CuBS2 (I-42d), uniaxial [001] strain of +4.5%
functional: DFT-HSE06
calculated band gap: 3.05 eV
experiment: CuBS2 (I-42d): optical gap 3.61 eV (at an unstated temperature, by diffuse reflectance, on a powder)

AlGaMgSeSTe2 (P1)
functional: DFT-HSE06
calculated band gap: 2.64 eV

Sn2MgS2Se (I4/mmm), keeping the MgPb2S2Se lattice
functional: DFT-r2SCAN
calculated band gap: 0.86 eV

Cu2NiCa (R3m)
functional: LDA (VWN)
calculated band gap: 0.00 eV

Al3PtNi2 (Cmmm), keeping the Ni2CuAl3 lattice
functional: DFT-HSE06
calculated band gap: 0.00 eV

Mn2Ge3S2Se3 (R3m), 0.5 GPa
functional: DFT-HSE06
remark: doubtful
calculated band gap: 0.80 eV

GaSnCu2P4 (I-4), keeping the Cu2SnSiP4 lattice
functional: BEEF-vdW
calculated band gap: 0.00 eV

Sc4Se3SCl4 (Fmm2), +2% biaxial strain in the (001) plane
functional: DD-RSH-CAM
calculated band gap: 3.27 eV